Computed values

Formula	Space group	Case	experiment	Method	Remark	Result
LiGaMo2O8	P-1	-	LiGaMo2O8 (phase not stated): density = 4.13 g/cm³ (single crystal)	DFT (PBEsol)	-	volumetric mass density 4.24 g/cm3
CaF2·6H2O	P321	-	-	r²SCAN+D3	-	volumetric mass density 1.96 g/cm3; ΔE vs. competing phases 25 meV atom⁻¹
Cu2Ge2O7	C2/m	-	-	r2SCAN meta-GGA	-	cell volume per atom 11 Å^3/atom
CsMo2Br7	Fmm2	-	-	rev-vdW-DF2	-	cell volume per atom 29 Å^3/atom
Tl2ZnSiTe4	I-42m	-	-	r2SCAN meta-GGA	-	computed Eg 0.8 eV
CaFeCrO4	Pnma	-	-	r²SCAN+U	-	cell volume per atom 10 Å^3/atom
La2MgO4	Cmce	-	-	r2SCAN meta-GGA	-	cell volume per atom 14 Å^3/atom
KMnHCl2	P4/mmm	-	-	r²SCAN+U+rVV10	-	volumetric mass density 2.72 g/cm3; ΔE vs. competing phases 49 meV atom⁻¹
BaW2O7	R-3m	-	-	HSE06 hybrid DFT	-	computed Eg 6.1 eV
Mg2CdSb2	P3m1	-	-	HSE06 hybrid DFT	-	computed Eg 0.2 eV
Tl3VO4	I-42m	-	-	r2SCAN meta-GGA	-	formation energy -1.6 eV atom⁻¹
Li2TiSiO5	P4/nmm	-	-	r2SCAN meta-GGA	-	B0 114 GPa
LiCuHgCl4	I-4	-	-	HSE06 hybrid DFT	-	computed smallest direct gap 2.23 eV
SmZn3N3	P3m1	-	-	r2SCAN meta-GGA	-	volumetric mass density 6.49 g/cm3; ΔE vs. competing phases 61 meV atom⁻¹
Ca2MgMo3O8	C2/m	-	-	r²SCAN+U	the magnetic order is undecided	total magnetic moment per atom 0.0 Bohr magnetons per atom
Ta3Ni3BP2	P-62m	-	-	r2SCAN meta-GGA	-	formation energy -0.6 eV atom⁻¹
CsRbAgF6	Cm	-	-	r2SCAN meta-GGA	-	computed Eg 0.7 eV
Li3Fe5S8	Pm	-	-	r2SCAN meta-GGA	-	volumetric mass density 2.88 g/cm3; ΔE vs. competing phases 68 meV atom⁻¹; cohesive energy (E_coh) 4.02 eV atom⁻¹; electronic DOS g(EF) 0.30 per eV per atom
Ca3H4Te	P4/mmm	-	-	r2SCAN meta-GGA	-	volumetric mass density 3.10 g/cm3; ΔE vs. competing phases 26 meV atom⁻¹; cohesive energy (E_coh) 3.19 eV atom⁻¹
La2HfWO8	C2	-	-	HSE06 hybrid DFT	-	cell volume per atom 14 Å^3/atom
BaMg5Sb4	P-3m1	-	-	DD-r²SCANH with spin-orbit coupling	-	computed Eg 1.0 eV
AgNbO3	R3	-	AgNbO3 (Pbcm): volume = 12.15 Å³/atom (292 K, diffraction)	r2SCAN meta-GGA	-	cell volume per atom 12 Å^3/atom
CoIn2	Fddd	no spin	-	DFT (PBE)	-	computed Eg 0.0 eV
MgGeF6	R-3	-	-	r2SCAN meta-GGA	-	volumetric mass density 3.68 g/cm3; ΔE vs. competing phases -122 meV atom⁻¹; cohesive energy (E_coh) 4.50 eV atom⁻¹
BaPd2H	Fd-3m	-	-	r2SCAN meta-GGA	-	cell volume per atom 18 Å^3/atom
Cu4Re3O13	P-42m	-	-	r2SCAN meta-GGA	-	total magnetic moment per atom 0.1 Bohr magnetons per atom
Ra3Dy4O9	R32	-	-	r2SCAN meta-GGA	-	formation energy -3.4 eV atom⁻¹
PtBrCl	P21	-	-	HSE06+D3	-	computed Eg 2.0 eV
MgWO4	Imma	-	MgWO4 (monoclinic, P2/c): density = 6.8 g/cm³	r2SCAN meta-GGA	-	volumetric mass density 5.83 g/cm3; cohesive energy (E_coh) 6.03 eV atom⁻¹
Y2SnTe3	P-4m2	-	-	HSEsol	-	volumetric mass density 6.84 g/cm3
MgSnAsP	I212121	-	-	r2SCAN meta-GGA	-	total magnetic moment per atom 0.0 Bohr magnetons per atom
IrVO4	Cmcm	-	-	r²SCAN+U	-	cell volume per atom 12 Å^3/atom